DFT results

According to mBJ, wurtzite BN has a calculated Eg (direct) of 9.681 eV. When BN (hexagonal (h-BN), P63/mmc) is measured, the smallest direct gap is 6.45 eV (film, doped, 300 K, photocurrent excitation spectroscopy).
At the GW (G0W0 from PBE) level, cubic InP [F-43m, No. 216] (at 8 GPa) shows a calculated Eg (direct) of 1.810 eV. In the lab, InP (zincblende, F-43m) at ambient pressure shows a band gap of 1.42 eV (direct).
According to DFT (PBEsol), NaCl-type CaSe (+2% biaxial strain in the (001) plane) has a calculated Eg (direct) of 2.839 eV. In experiments on unstrained CaSe (Fm-3m), the smallest direct gap is 4.9 eV (at an unstated temperature).
At the HSE06@PBE level, B1 LiCl (+3% biaxial strain in the (110) plane, other dimensions held) shows a calculated Eg (direct) of 7.321 eV. Experiment gives unstrained LiCl (NaCl structure, Fm-3m) a band gap of 9.3 eV.
According to r2SCAN meta-GGA, SnSiO4 [I-4, No. 82] (on the lattice of GeSiO4) has a calculated Eg (direct) of 4.401 eV.
According to GLLB-SC, antifluorite Li2Se [Fm-3m] has a calculated Eg (direct) of 5.858 eV.
According to GW (G0W0 from PBE), ScInN2 [P4/mmm] (-3% biaxial strain in the (001) plane) has a calculated Eg (direct) of 1.823 eV.
At the HSE06 hybrid DFT level, ReSTe [F-43m, No. 216] shows a calculated Eg (direct) of 1.150 eV.
According to DFT-LDA, half-Heusler SnNiHf [F-43m, No. 216] (+3.6% biaxial strain in the (001) plane, other dimensions held) has a calculated Eg (direct) of 0.970 eV.
At the AM05 level, SiSn [P6_3mc, No. 186] (+0.75% biaxial strain in the (0001) plane) (remark: doubtful: the gap is so narrow that the bands may be crossed or inverted) shows a calculated Eg (direct) of 0.040 eV.
According to AM05, TaKO3 [Pm-3m, No. 221] has a calculated Eg (direct) of 2.695 eV. Experiment gives it a smallest direct gap of 4.35 eV (single crystal, spectroscopic ellipsometry).
At the HSE03 level, AlGaBAs3 [P3m1, No. 156] (+3% biaxial strain in the (11-20) plane) shows a calculated Eg (direct) of 0.451 eV.